{"formula": "CuNbSe3", "sg": "R-3, No. 148", "xc": "r2SCAN", "average volume per atom [A^3/atom]": 20.8}
{"formula": "Sc3Ga", "sg": "Pm-3m, No. 221", "xc": "r2SCAN", "average volume per atom [A^3/atom]": 21.0}
{"formula": "Sb2AsTe", "sg": "C2/m, No. 12", "xc": "HSE06", "average volume per atom [A^3/atom]": 27.4}
{"formula": "HfIrSn", "sg": "Pnma", "xc": "PET-OMat-S (machine-learned potential)", "average volume per atom [A^3/atom]": 19.8}
{"formula": "Ni3AuCu2Sn2", "sg": "Amm2", "case": "+1% uniaxial strain along [001]", "xc": "PBEsol", "average volume per atom [A^3/atom]": 14.0}
{"formula": "Ba2LiAg3In4", "sg": "P-4m2, No. 115", "xc": "PET-OMat-S (machine-learned potential)", "average volume per atom [A^3/atom]": 27.9}
{"formula": "Mg2FeH6 (magnesium iron hexahydride)", "sg": "Fm-3m, No. 225", "xc": "PBEsol", "average volume per atom [A^3/atom]": 7.1, "experiment": "volume 7.38 Å³/atom (diffraction)"}
{"formula": "Sc4NiAu2Ga", "sg": "R-3m, No. 166", "xc": "PBEsol", "average volume per atom [A^3/atom]": 17.9}
{"formula": "ordered HgS0.25Se0.5Te0.25", "sg": "Pmm2, No. 25", "case": "under 2 GPa", "xc": "MACE-MPA-0 (machine-learned potential)", "average volume per atom [A^3/atom]": 30.1}
{"formula": "Ta4RuFe3", "sg": "P4/mmm", "xc": "r2SCAN+rVV10", "average volume per atom [A^3/atom]": 14.7}
{"formula": "Ru2CoNi2Al3", "sg": "R3m", "xc": "PET-OMat-S (machine-learned potential)", "average volume per atom [A^3/atom]": 12.6}
{"formula": "BaAg2", "sg": "Cmmm, No. 65", "xc": "BEEF-vdW", "average volume per atom [A^3/atom]": 31.4, "experiment": "BaAg2 (Imma): volume 28.16 Å³/atom (diffraction)"}
{"formula": "antiperovskite Ca3SnO", "sg": "Pm-3m, No. 221", "xc": "r2SCAN+D3(BJ)", "average volume per atom [A^3/atom]": 22.1, "experiment": "volume 22.59 Å³/atom (diffraction)"}
{"formula": "Al4Ni3Ag", "sg": "P-4m2", "case": "-0.8% uniaxial strain along [001]", "xc": "r2SCAN", "average volume per atom [A^3/atom]": 13.2}
{"formula": "RhIn2", "sg": "Fm-3m, No. 225", "xc": "r2SCAN", "average volume per atom [A^3/atom]": 21.0}
{"formula": "BaRu2SiP", "sg": "I4mm, No. 107", "case": "-1% [001] uniaxial strain", "xc": "r2SCAN+SOC", "average volume per atom [A^3/atom]": 20.0}
{"formula": "matlockite-type BaFI", "sg": "P4/nmm", "xc": "WC", "average volume per atom [A^3/atom]": 28.0, "experiment": "volume 28.74 Å³/atom (diffraction)"}
{"formula": "ordered SrCuSn0.5Ge1.5", "sg": "Amm2, No. 38", "xc": "PBEsol", "average volume per atom [A^3/atom]": 21.3}
{"formula": "Ba2SrCaTe4", "sg": "P2/m", "xc": "HSE06", "average volume per atom [A^3/atom]": 39.2}
{"formula": "Na5CoSeO2", "sg": "P4/mmm, No. 123", "xc": "r2SCAN", "average volume per atom [A^3/atom]": 19.0}
{"formula": "HoSH", "sg": "P-6m2, No. 187", "xc": "SevenNet-l3i5 (machine-learned potential)", "average volume per atom [A^3/atom]": 14.9}
{"formula": "Ti2W5", "sg": "Fmmm, No. 69", "case": "(001) in-plane biaxial strain of -2.25%", "xc": "EAM (force field)", "average volume per atom [A^3/atom]": 15.9}
{"formula": "α-zinc pyrovanadate", "case": "under 1.5 GPa", "xc": "r2SCAN", "average volume per atom [A^3/atom]": 12.8, "experiment": "Zn2V2O7 (C2/m) at ambient pressure: volume 12.71 Å³/atom (diffraction)"}
{"formula": "PbSb2O6", "sg": "P-31m", "case": "-4.5% biaxial strain in the (0001) plane", "xc": "LDA", "average volume per atom [A^3/atom]": 13.6, "experiment": "unstrained PbSb2O6 (P-31m): volume 14.54 Å³/atom (diffraction)"}